Benchmark for Ta4SiTe4 (Pbam)

### Volume
| source | value | notes |
|---|---|---|
| r2SCAN | 27.89 Å³/atom | calculated |
| r2SCAN+rVV10 | 26.18 Å³/atom | calculated |
| experiment | 25.67 Å³/atom | diffraction |